First-principles data

Calculations on thortveitite-type In2Ge2O7 in C2/m (+0.5% uniaxial strain along [001]) with DFT-PBEsol yield a mean atomic volume of 13.0 Å³ per atom. Experimentally, unstrained In2Ge2O7 (C2/m) has a volume of 12.73 Å³/atom (300 K, diffraction).

With DFT-PBEsol, we obtain for MoO₆W in Amm2 (ε_biax = -1.6% in the (001) plane) an E_strain of 6.364 meV per atom and an average in-plane stress (σxx + σyy)/2 (tensile > 0) of -4.564 GPa.

Calculations on HfTi2Nb2N5 in R3m (-2% uniaxial strain along [0001]) with MACE-MPA-0 (machine-learned potential) yield a mean atomic volume of 10.5 Å³ per atom.

With DFT (LDA), we obtain for SSeSn₂ in R3̄m (ε_biax = -3% in the (101̄0) plane) (remark: without LO-TO splitting) a highest-frequency Γ mode without LO–TO splitting of 195 cm⁻¹.

Calculations on WSTe in P-6m2 with PBEsol0 (remark: doubtful: the step to a band edge, which was taken from another method's bands, may not hold here) yield a computed band gap Eg of 1.05 eV.

With DFT-PBE, we obtain for C₃Nb₂Ta in Immm a D_calc of 9.905 g/cm^3, a mean nearest-neighbor separation of 2.234 angstrom, a lattice constant a of 3.169 angstrom, a cell parameter along the b axis of 4.481 angstrom, a c of 9.511 angstrom and an average C-site bond length (6 nearest neighbors) of 2.241 angstrom.

With DFT-PBEsol, we obtain for AlGa₂P₃ in P3m1 (ε_biax = -1% in the (0001) plane) an E_strain of 2.695 meV per atom and an average in-plane stress (σxx + σyy)/2 (tensile > 0) of -2.026 GPa.

With CHGNet 0.3.0 (machine-learned potential), we obtain for fcc Ru a modulus of rigidity (Hill average) of 43.86 GPa, a Hill Young's modulus EH of 125.1 GPa, an elastic stiffness coefficient c11 of 303.6 GPa, an elastic stiffness coefficient c12 of 273.9 GPa, an elastic stiffness coefficient c44 of 86.95 GPa and a Poisson's ratio from the Hill-averaged bulk and shear moduli of 0.426. Experiment gives Ru (P63/mmc) a shear modulus of 172.6 GPa and a Young's modulus of 411.88 GPa. Experiment gives Ru (hcp, P63/mmc) a Poisson's ratio of 0.25 (298 K, annealed).